{"compound": "BGaNP", "space_group": "Pmc21, orthorhombic", "system": "uniaxial strain ε = -1.2% along [100]", "method": "DFT (PBEsol)", "volume [A^3/atom]": 11.6}
{"compound": "Nb2WTiC4", "space_group": "P3m1", "method": "r2SCAN+SOC", "volume [A^3/atom]": 11.1}
{"compound": "AgAuNi8", "space_group": "P2/m, monoclinic", "method": "EAM (force field)", "volume [A^3/atom]": 12.4}
{"compound": "SnSi3", "space_group": "P-6m2", "method": "DFT (r2SCAN)", "volume [A^3/atom]": 23.4}
{"compound": "AgS2Sc", "space_group": "P-4m2, tetragonal", "method": "MACE-MPA-0+D3(BJ) (machine-learned potential)", "volume [A^3/atom]": 23.5}
{"compound": "As2GeMg", "space_group": "I-42d, tetragonal", "method": "PBEsol+D3(BJ)", "volume [A^3/atom]": 24.3}
{"compound": "Tl2H2IBr3", "space_group": "Fmm2", "method": "rVV10", "volume [A^3/atom]": 29.3}
{"compound": "InY2Zn", "space_group": "Fm-3m, cubic", "system": "+1.5% biaxial strain parallel to (110)", "method": "r2SCAN+SOC", "volume [A^3/atom]": 25.2}
{"compound": "BCY10", "space_group": "C2/m, monoclinic", "method": "DFT (PBEsol)", "volume [A^3/atom]": 27.3}
{"compound": "NbP2", "space_group": "C2/m", "system": "+2.4% uniaxial strain along [010]", "method": "DFT (r2SCAN)", "volume [A^3/atom]": 16.3}
{"compound": "delafossite AgInO2", "space_group": "R-3m, rhombohedral", "system": "+0.8% biaxial strain parallel to (11-20)", "method": "PET-OMAD-S (machine-learned potential)", "volume [A^3/atom]": 14.8, "expt.": "unstrained AgInO2 (R-3m): volume = 14.63 Å³/atom (diffraction)"}
{"compound": "MgPb4S5", "space_group": "R-3m, rhombohedral", "system": "0.5 GPa", "method": "AM05", "volume [A^3/atom]": 24.0}
{"compound": "AlIrLa", "space_group": "P-62m, hexagonal", "method": "r2SCAN+rVV10+SOC", "volume [A^3/atom]": 20.7}
{"compound": "Ca2SeH2", "space_group": "I4/mmm", "method": "DFT (PBEsol)", "volume [A^3/atom]": 16.2}
{"compound": "Al3Ca2Cu", "space_group": "R-3m, rhombohedral", "method": "DFT (r2SCAN)", "volume [A^3/atom]": 20.0}
{"compound": "Zr2Sn", "space_group": "I4/mcm", "method": "DFT (r2SCAN)", "volume [A^3/atom]": 22.9}